DFT-PBEsol predicts that Ti3Mo5 (space group P4/mmm) (on the lattice of Ti3Co5) has a calculated band gap of 0.00 eV.
SOGGA11 predicts that Ca2RuPdZn (space group Imm2, no. 44) has a density of states within about 0.2 eV of the Fermi level of 0.744 states/eV per atom.
DFT-HSE06 predicts that Pt5Zn3 (space group Pbam) (on the lattice of Pt5Al3) has a density of states within about 0.4 eV of the Fermi level of 0.383 states/eV per atom.
MS1 predicts that SrIn (space group R-3m) (started as R-3m) has a formation energy of -0.38 eV/atom.
MACE-MPA-0 (machine-learned potential) predicts that inverse spinel magnesium orthotitanate (space group Imma, no. 74) ((010) biaxial strain, ε = +1.5%) has a volume of 11.3 Å³/atom.
DFT-r2SCAN predicts that Ti5TaRu6 (space group Cmmm, no. 65) ((100) biaxial strain, ε = -3%) has a lattice constant a of 4.479 Å, a lattice constant b of 12.70 Å, a lattice constant c of 5.980 Å, a density of 10.03 g/cm³, a mean distance to the nearest neighbour of 2.581 Å and a shortest distance from Ru to its first shell of neighbours of 2.575 Å.
SevenNet-l3i5 (machine-learned potential) gives Ag3Sn (space group Fm-3m) a volume of 19.7 Å³/atom. When Ag3Sn (Pmmn) is measured, the volume is 18.49 Å³/atom (diffraction).
r²SCAN+D3(BJ)-ATM predicts that In2Ga2NSb3 (space group R-3m, no. 166) (remark: doubtful) has a density of states within about 0.2 eV of the Fermi level of 0.376 states/eV per atom.
DFT-r2SCAN gives rutile titania a lattice constant a of 4.597 Å, a lattice constant c of 2.954 Å, a density of 4.250 g/cm³ and a mean distance to the nearest neighbour of 1.948 Å. When it is measured, a = 4.593 Å (rutile) and the density is 4.26 g/cm³ (rutile, specific gravity).
r²SCAN+D3(BJ) gives SrAg2Si2 (space group I4/mmm) a density of states within about 0.2 eV of the Fermi level of 0.286 states/eV per atom.
GAM gives BaNb2O6 (barium metaniobate) (space group Pmma, no. 51) a calculated smallest direct gap of 2.437 eV. As measured, BaNb2O6 (C2221) has a band gap of 3.77 eV (powder, diffuse reflectance).
SevenNet-0 (machine-learned potential) predicts that Co5Fe2 (space group C2/m) has a bulk modulus of 169 GPa.